In experiments on unstrained GaS (P63/mmc), the volume is 21.57 Å³/atom (diffraction). With vdW-DF-C09, we obtain for beta-GaS (space group P63/mmc) (+0.75% uniaxial strain along [0001]) a V/N of 21.6 Å³ per atom.